Crystal	Space group	Case	Theory	Remark	Result	expt.
Nb2Pt	I4/mcm	at 9 GPa	r2SCAN	-	cell volume per atom 17.1 Å³/atom	-
VRh<sub>3</sub>	Pm-3m, No. 221	+2.4% [001] uniaxial strain, lateral dimensions fixed	PBEsol	without LO-TO splitting	top zone-centre optical mode 224 1/cm	-
NaAsS<sub>2</sub>	Pm, No. 6	-	PBEsol	-	cell volume per atom 21.7 Å³/atom	NaAsS2 (P21/c): volume 23.13 Å³/atom (diffraction)
Sc2AlGa	P4/mmm	on the lattice of Sc2ZnGa	r2SCAN	-	avg. NN distance r<sub>NN</sub> 2.885 Å; average Al-site bond length (8 nearest neighbors) 2.885 Å	-
Nb3IrPt2	P4/mmm	-	PET-OMat-S (machine-learned potential)	without LO-TO splitting	top zone-centre optical mode 218 1/cm	-
CaIrGe<sub>2</sub>	R-3m, No. 166	-	PBEsol	-	DOS within ~0.2 eV of E<sub>F</sub> 0.584 states/eV per atom; Fermi-surface average of v<sub>F</sub> 4.117 10⁵ m/s; isotropic shear modulus μ (Hill approximation) 29.98 GPa; modulus of elasticity (Hill average) 80.65 GPa; C<sub>11</sub> 190.7 GPa; C<sub>12</sub> 106.3 GPa	-
TiPdAu2	Pmmn	-	HSE06	-	calculated E<sub>g</sub> 0.00 eV	-
Rb<sub>2</sub>LiAlF<sub>6</sub>	P-3m1, No. 164	-	PET-MAD-S 1.6 (machine-learned potential)	-	formation enthalpy -3.47 eV atom⁻¹	-
Rb2CdF2I2	I4/mmm	-1% biaxial strain in the (001) plane	SevenNet-0+D3(BJ) (machine-learned potential)	-	total energy per atom referenced to zero strain 1.080 meV atom⁻¹; mean in-plane normal stress in the tension-positive convention -0.621 GPa	-
FrYSe<sub>2</sub>	R-3m, No. 166	ε_[11-20] = -0.8%, uniaxial	HSE06	-	length of lattice vector a 4.260 Å; lattice constant c 25.49 Å; mass density 5.874 g/cm3; avg. NN distance r<sub>NN</sub> 3.084 Å; shortest Fr nearest-neighbour distance 3.651 Å; first-shell Fr bond distance (max.) 3.652 Å	-
Ti<sub>4</sub>Mg<sub>3</sub>	P6/mmm, No. 191	-	PET-MAD-S 1.6 (machine-learned potential)	without LO-TO splitting	top zone-centre optical mode 491 1/cm	-
Ga<sub>2</sub>NSb	Cm, No. 8	-	PBEsol	without LO-TO splitting	top zone-centre optical mode 607 1/cm	-